First-principles data

DFT-HSE06 gives arsenic pentaselenide in No. 14 a computed VBM–CBM gap of 2.19 eV.
DFT-HSE06 gives Li$_2$CuSb in No. 216 a computed VBM–CBM gap of 0.94 eV.
GW (G₀W₀@r2SCAN) gives wurtzite-derived Mg2SbN3 in Cmc21 (start: r²SCAN) a computed VBM–CBM gap of 3.08 eV.
DFT-HSE06 gives TlAl(CO$_3$)$_2$ in No. 148 a computed VBM–CBM gap of 5.36 eV.
r2SCANh gives Rb$_2$PtTe$_2$ in No. 71 a computed VBM–CBM gap of 1.72 eV.
DFT-HSE06 predicts that Ca$_2$SbF in No. 59 has a computed VBM–CBM gap of 1.57 eV.
DFT-HSE06 gives Sr$_3$OTe$_2$ in No. 62 a computed VBM–CBM gap of 2.84 eV.
DFT-HSE06 predicts that K$_2$Al$_2$As$_2$O$_7$ in No. 164 has a computed VBM–CBM gap of 5.66 eV.
DFT-HSE06 predicts that rock salt calcium telluride has a computed VBM–CBM gap of 2.34 eV. In experiments on CaTe (Fm-3m), the optical gap is 4.1 eV.
DFT-HSE06 predicts that NaAlTiO$_4$ in No. 26 has a computed VBM–CBM gap of 3.91 eV.
DFT-HSE06 predicts that TiVO$_3$ in No. 148 has a computed VBM–CBM gap of 1.81 eV.
DFT-r2SCAN gives K$_2$HfSi$_3$O$_9$ in No. 176 a computed VBM–CBM gap of 5.62 eV.
r2SCANh gives tetragonal barium yttrium tantalate a computed VBM–CBM gap of 4.94 eV. In the lab, Ba2YTaO6 (Fm-3m) shows a band gap of 4.6 eV (powder, diffuse reflectance).
DFT-HSE06 gives maleevite (BaSi$_2$B$_2$O$_8$) a computed VBM–CBM gap of 7.53 eV.
G0W0 with spin-orbit coupling gives Cd$_5$Te$_4$Se in No. 160 a computed VBM–CBM gap of 1.19 eV. Experiment gives Cd5Te4Se (alloy, F-43m) a band gap of 1.43 eV (photoluminescence).
DFT-HSE06 gives Sr$_5$B$_4$TeO$_{14}$ in No. 128 a computed VBM–CBM gap of 4.68 eV.